Simulation summary

Task: estimate the r²SCAN result for KNi2S2 (space group No. 139).
Answer: density 4.06 g/cm³, energy above competing phases 41 meV/atom, cohesive energy 3.95 eV/atom and states at Fermi level 0.58 per eV per atom

Q: What does PBEsol+DMFT at 600 K with U = 5.6 eV and a fixed double counting give for Ti6Mn7H3 (space group R32) (u: 5.6, double counting: fixed, kelvin: 600)?
A: The magnetic ions' share of the states at the poorer edge of the gap by DMFT, taken as 0 if there is no gap or a wide band sets it is 0.0 %.

Q: What does r²SCAN give for K2RhS2 (space group No. 71)?
A: The density is 3.38 g/cm³, the energy above competing phases is 31 meV/atom and the cohesive energy is 3.59 eV/atom.

Q: What does r²SCAN give for Sc2NiAs (space group No. 62)?
A: The volume is 18.1 Å³/atom.

Task: estimate the r²SCAN+D4 result for ScZr3Cl4 (space group No. 12).
Answer: formation energy -1.63 eV/atom

When KSnSb (P63mc) is measured, the volume is 35.89 Å³/atom (diffraction).
Q: What does GGA-PBE give for KSnSb (space group No. 186)?
A: The volume is 37.9 Å³/atom.

Task: estimate the r²SCAN result for GdMg8Cu (space group No. 12) (remark: the magnetic order is undecided).
Answer: magnetic moment 0.78 μB/atom

Task: estimate the r²SCAN result for K3Cu2O4 (space group Cmcm).
Answer: density 3.46 g/cm³, energy above competing phases -29 meV/atom and cohesive energy 3.63 eV/atom

In experiments on CoCl2 (hexagonal, R-3m), the formation enthalpy is -312.5 kJ/mol (298 K).
Q: What does r²SCAN+rVV10 give for CoCl2 (space group No. 58)?
A: The formation energy is -1.04 eV/atom.

Q: What does r²SCAN give for BiCdO2F (space group No. 11)?
A: The magnetic moment is 0.00 μB/atom.

Task: estimate the r²SCAN+U+rVV10 result for K3NaFeCl6 (space group C2/m).
Answer: magnetic moment 0.00 μB/atom

Task: estimate the r²SCAN result for RbCuCl3 (space group Pbcn).
Answer: calculated least direct gap 1.02 eV